[DFT (r2SCAN)] O7Rh2Th2 (space group Fd-3m): volume per atom = 13.0 Å³/atom
[r²SCAN+rVV10] BiTi2 (space group I4/mmm), non-spin-polarized: volume per atom = 20.1 Å³/atom
[DFT (r2SCAN)] Ir2OsTa (space group Cmcm): volume per atom = 14.8 Å³/atom
[r²SCAN+rVV10] monoclinic Ga2S3: volume per atom = 21.4 Å³/atom [lab value: volume 21.34 Å³/atom (294 K, diffraction)]
[HSEsol] Br4Li2Sr (space group P4_122): volume per atom = 28.2 Å³/atom
[DFT (r2SCAN)] GdHf3Ti7PO24 (space group P1): volume per atom = 11.3 Å³/atom
[r²SCAN+U] CuBe4O5 (space group P42/mmc): volume per atom = 7.6 Å³/atom
[DFT (r2SCAN)] Si2SeS3 (space group P21/c): volume per atom = 26.9 Å³/atom